Formula & Symmetry & System & Theory & Remark & Result & measured \\
\hline
rutile tin dioxide & - & +1.5% biaxial strain in the (001) plane & RPBE & - & volume 13 Å³/atom & unstrained SnO2 (P42/mnm): volume 11.91 Å³/atom (diffraction) \\
ordered HfSi₀.₅Ge₀.₅ & Pmma & - & PBEsol & - & volume 20 Å³/atom & - \\
V2IrB2 & Pnnm & - & PBE & - & largest spin moment on one atom 0.000 μB & - \\
HfVSe₄ & - & nanosheet & PW91 & - & density of states within about 0.2 eV of the Fermi level 0.426 states/eV per atom; spin polarisation near the Fermi level 75.31 %; largest spin moment on one atom 1.138 μB & - \\
Ba₃ZrTi₂O₉ & P4mm & +3% uniaxial strain along [100], other dimensions held & PBEsol & - & mean distance to the nearest neighbour 2.162 Å; shortest distance from O to its first shell of neighbours 1.869 Å; longest distance from O to its first shell of neighbours 2.094 Å & - \\
Ge3Si7 & R3m & - & GFN1-xTB (tight binding) & - & electron effective mass 0.35 m_e & - \\
body-centered cubic platinum & - & - & revPBE & doubtful & energy relative to the fcc structure 81.09 meV/atom & - \\
Mn₂CrCo & Pmm2 & - & PBE & - & formation energy 0.1 eV/atom & - \\